First-principles data

TiVH [P4/nmm]; r2SCAN meta-GGA; theoretical band gap 0.0 eV
Hf2TiO6 [C2/c]; DFT (PBE); volume 12 Å³ per atom
NiThSe [P63/mmc]; r2SCAN meta-GGA; volume 19 Å³ per atom
Fe2Sn3S6 [P31m]; r2SCAN meta-GGA; largest atomic moment 3.30 μB; magnetisation 0.00 T; lead of parallel spins over the best other order -441 meV per magnetic atom
Pb(OH)4 [Pc]; HSE06 hybrid DFT; theoretical least direct gap 2.98 eV
Be2SiO4 [Cmmm]; r2SCAN meta-GGA; volume 7 Å³ per atom [observed: Be2SiO4 (R-3): volume 8.85 Å³/atom (diffraction)]
YCuTeSe [Pnma]; HSE06 hybrid DFT; theoretical least direct gap 1.64 eV
ZnSi2N2Br4 [P21]; HSE06 hybrid DFT; theoretical least direct gap 4.72 eV
Mg2SiS4 [I-4]; DFT (PBE); theoretical band gap 3.0 eV
BaF2 [P63/mmc]; HSE06 hybrid DFT; theoretical band gap 8.2 eV [observed: BaF2 (Fm-3m): band gap 10.59 eV]
Fe2O3 [P3121]; r2SCAN+U; volume 15 Å³ per atom [observed: Fe2O3 (R-3c): volume 10.06 Å³/atom (diffraction)]
Ni2FeOF5 [P-421m]; a study of an altermagnet's splitting in HSE06 (with r2SCAN+U's k-mesh correction) (remark: from a coarse k-mesh); mean altermagnetic splitting in HSE06 0.111 eV
Ba2PBr [R-3m]; DD-RSH-CAM with spin-orbit coupling; theoretical excess of the least direct gap over the band gap by DD-RSH-CAM 0.00 eV
LiCoNi2N [P4/mmm]; r2SCAN meta-GGA; volume 10 Å³ per atom
Sr3YV2O8 [P4mm]; r2SCAN meta-GGA; formation energy -3.1 eV per atom
TiMn6Ga2Ge4 [P6/mmm]; r2SCAN meta-GGA; density 7.34 g/cm³; cohesive energy 3.68 eV/atom; states at Fermi level 0.372 per eV per atom
Ba2Eu(BO3)2 [C2/m]; r2SCAN meta-GGA; formation energy -3.0 eV per atom
SrBe2(BO3)(PO4) [Pc]; r2SCAN meta-GGA; density 3.49 g/cm³; energy above competing phases 38 meV/atom; cohesive energy 6.14 eV/atom
TaI4 [Cmc21]; r2SCAN+rVV10; density 6.29 g/cm³; energy above competing phases 13 meV/atom; cohesive energy 3.35 eV/atom
AlB2-type TaB2; r2SCAN meta-GGA; formation energy -0.7 eV per atom [observed: formation enthalpy -209.2 kJ/mol, or -0.7227 eV/atom (hexagonal, 298 K)]
Li2TiGeO5 [P1]; r2SCAN meta-GGA; formation energy -2.5 eV per atom
Ba4CrO5 [Cmcm]; r2SCAN meta-GGA; formation energy -2.6 eV per atom
FeTiO3(OH) [Pc]; r2SCAN+U; formation energy -2.2 eV per atom
CrSbSe3 [Pnma]; r2SCAN meta-GGA; splitting of the conduction edge between the spins 0.37 eV